DFT results

Task: estimate the DFT (r2SCAN) result for hexagonal BaS (No. 194).
Answer: volume per atom 33.3 Å3/atom
Experimentally, BaS (Fm-3m) has a volume of 32.58 Å³/atom (diffraction).